Task: estimate the DFT-r2SCAN result for Ta2NiAs (P2_1/m).
Answer: volume 15.1 Å3/atom

Q: What does DFT-r2SCAN give for a (010) slab of Cu2ZnSiS4 (Pc) (remark: on (010), next to S and Zn)?
A: The r²SCAN barrier height Eb for dissociative chemisorption of gaseous H2 is 1.111 eV, the r²SCAN co-adsorption energy of adjacent H2 fragments is 0.75 eV and the DFT-r2SCAN transition-state energy for bond cleavage in H2 is 1.11 eV.

Q: What does DFT-r2SCAN give for Cu2CdSiO4 (Pc)?
A: The magnetic moment is 0.00 Bohr magnetons per atom.

Q: What does DFT-r2SCAN give for Ta8Pd40Au16N (P4mm) (no spin)?
A: The density is 14.44 g cm⁻³, the cohesive energy Ec is 4.70 eV/atom and the electronic DOS g(EF) is 0.452 per eV per atom.

Task: estimate the r2SCAN+rVV10 result for CuPaF6 (R-3).
Answer: volume 14.6 Å3/atom

Q: What does r2SCAN+rVV10 give for I-Cu2MoS4 (I-42m)?
A: The calculated band gap is 1.21 eV.

Task: estimate the DFT-r2SCAN result for PdCu7 (Cmmm).
Answer: K0 167 GPa

Q: What does DFT-HSE06 give for Bi2O2Se (I4/mmm)?
A: The calculated band gap is 1.10 eV.

Task: estimate the DFT-r2SCAN result for a (211) slab of MgRh3 (Pm-3m).
Answer: γ_surf 2.00 J m-2

Task: estimate the DFT-r2SCAN result for NaFe47Ge16 (I4/mmm).
Answer: volume 12.4 Å3/atom

Q: What does r2SCAN+U give for La2FeCrO6 (P2_1/c)?
A: The formation energy from the elements is -3.02 eV/atom.

Task: estimate the DFT-r2SCAN result for interstitial hydrogen in BaCd11 (I4_1/amd).
Answer: binding energy of an extra hydrogen atom to the host lattice -0.56 eV, volume change on inserting one H atom 5.7 Å^3 and H-induced change in net cell magnetic moment (one atom added) 0.00 Bohr magnetons

Q: What does DFT-PBEsol give for Heusler Ni2ZrGa (Fm-3m)?
A: The density is 8.42 g cm⁻³, the decomposition energy (negative if stable) is 54 meV atom⁻¹ and the electronic DOS g(EF) is 0.83 per eV per atom.

Q: What does the study of adsorption in HSE06 (starting from r2SCAN's structures) give for the (10-14) surface of CaZrPt2As2 (P63/mmc)?
A: The HSE06 ΔE_ads(S) is -1.753 eV.

Q: What does optB86b-vdW give for As2Te2Se (R-3m)?
A: The calculated Eg (freestanding monolayer) is 0.76 eV.

Q: What does DFT-r2SCAN give for YZr26P27 (Fm-3m)?
A: The magnetic moment is 0.00 Bohr magnetons per atom.

Q: What does DFT-HSE06 give for K2(N3)Br (P4/mbm)?
A: The calculated minimum direct energy gap is 4.99 eV, the density is 2.49 g cm⁻³ and the decomposition energy (negative if stable) is 26 meV atom⁻¹.

Task: estimate the DFT-r2SCAN result for ordered In0.25Ga1.75Si2O7 (P1).
Answer: K0 118 GPa

Q: What does DFT-r2SCAN give for a (100) slab of Mg2CdWO6 (P2_1)?
A: The γ_surf is 1.20 J m-2.

Q: What does RPBE give for a (001) slab of Ti3Ag2 (I4/mmm) (slab: large)?
A: The ΔE_H (RPBE) is 0.40 eV, the OH adsorption energy using the revised PBE functional of Hammer, Hansen and Nørskov is 0.405 eV and the relative adsorption energy Ead(H) − Ead(OH) at the RPBE level is -0.01 eV.

Q: What does the study of a defect (r2SCAN, against HSE06's band edges) give for interstitial magnesium in Y2ScN3 (P-3m1)?
A: The ΔEf of the defect at midgap under optimal growth conditions for its formation is 1.86 eV and the energy to form the interstitial from its elemental reservoir at a mid-gap Fermi level is 1.86 eV.

Q: What does r2SCAN+rVV10 give for As2P2S7 (P2_1/c)?
A: The density is 2.66 g cm⁻³, the decomposition energy (negative if stable) is -7 meV atom⁻¹ and the cohesive energy Ec is 3.39 eV/atom.
Experimentally, As2P2S7 (phase not stated) has a density of 2.61 g/cm³.

Task: estimate the r2SCAN+rVV10 result for a (11-21) slab of KPt6TlB2 (P6/mmm).
Answer: γ_surf 1.30 J m-2

Q: What does DFT-r2SCAN give for LaY31Ag32 (Im-3m)?
A: The K0 is 72 GPa.

Task: estimate the DD-r2SCANH with spin-orbit coupling result for Be2Si2As3P (C2).
Answer: bandgap difference (lowest direct − fundamental, DD-r2SCANH) 0.08 eV

Task: estimate the r2SCAN+D4 result for 1T-NbTe2.
Answer: K0 30 GPa

Task: estimate the the study of a defect (r2SCAN+rVV10, against HSE06's band edges) result for interstitial phosphorus in InAs.
Answer: ΔEf of the defect at midgap under optimal growth conditions for its formation 2.58 eV and energy to form the interstitial from its elemental reservoir at a mid-gap Fermi level 2.58 eV

Task: estimate the DFT-r2SCAN result for a neutral missing oxygen atom in hexagonal perovskite Ba5Nb4O15 (O-rich).
Answer: formation energy E_f 5.71 eV

Task: estimate the DFT-r2SCAN result for Hf3PtN (Cmcm).
Answer: elongation of the equilibrium crystal habit 1.08, Wulff shape flatness 1.03, area fraction of the dominant facet family in the Wulff shape 34.9 %, area-averaged γ of the equilibrium crystal shape (ECS) 2.14 J m-2, E_form (5 nm NP) -1.086 eV/atom and Wulff crystal sphericity 0.94

Q: What does r2SCANh give for alpha-Sr2VO4 (I4/mmm)?
A: The calculated band gap is 1.63 eV.
In the lab, Sr2VO4 (I4/mmm) shows a band gap of 0.2 eV (film, optical conductivity).

Task: estimate the r2SCAN+rVV10 result for Ga2BiSe (I4_1/amd).
Answer: volume 23.1 Å3/atom

Task: estimate the DFT-HSE06 result for BiTiNbO6 (P1).
Answer: calculated band gap 3.73 eV